Calculated properties

Hf2N2O (Cm) (+6.75% shear strain between [010] and [100]) was studied in PBE0@PBE, where its calculated smallest direct gap equals 3.942 eV. BiSbSeTe2 (C2/m) (+3% biaxial strain in the (100) plane, other dimensions held) was studied in hybrid DFT (HSE06) (remark: doubtful: the gap is so narrow that the bands may be crossed or inverted), where its calculated smallest direct gap equals 0.103 eV. Within hybrid DFT (HSE06), a sheet of As is found to have a calculated smallest direct gap of 1.512 eV. Ge₂HfZrO₆ (R3m, rhombohedral) (pressurized to 6 GPa) was studied in DFT (PBE), where its calculated smallest direct gap equals 3.598 eV. Within DFT (PBE), GaAl3O6 (R-3) (+1% uniaxial strain along [11-20]) is found to have a calculated smallest direct gap of 4.545 eV. In the lab, GaAl3O6 (alloy, R-3c) shows a band gap of 7.88 eV (film, XPS energy-loss onset). Within DFT (PBE), rhombohedral KNbO3 (R3m) (at 2 GPa) is found to have a calculated smallest direct gap of 2.938 eV. Within GW (G₀W₀@PBE), zinc-blende AlAs (F-43m) is found to have a calculated smallest direct gap of 2.722 eV. Experiment gives AlAs (F-43m) a smallest direct gap of 2.9 eV (300 K). Cu2O (Pn-3m) (+2.4% biaxial strain in the (001) plane) was studied in GW (G₀W₀@PBEsol), where its calculated smallest direct gap equals 0.908 eV. Measurements on unstrained Cu2O (cuprite, Pn-3m) find a band gap of 2.1 eV. Ge₂SbInSe₅ (P3m1, trigonal) was studied in HSE06@PBE, where its calculated smallest direct gap equals 0.952 eV. Within optB88-vdW, Zn₃Bi₂S₂Cl₈ (C2/m, monoclinic) (-0.5% (001) biaxial strain) is found to have a calculated smallest direct gap of 2.671 eV. Within revPBE, wurtzite ZnS (P63mc) (-2.4% biaxial strain in the (0001) plane, other dimensions held) is found to have a calculated smallest direct gap of 2.541 eV. In the lab, unstrained ZnS (2H, P63mc) shows a band gap of 3.91 eV (2 K, gap at Gamma). Within vdW-DF2, Si is found to have a calculated smallest direct gap of 2.505 eV. In the lab, it shows a smallest direct gap of 3.4 eV (298 K, at Γ).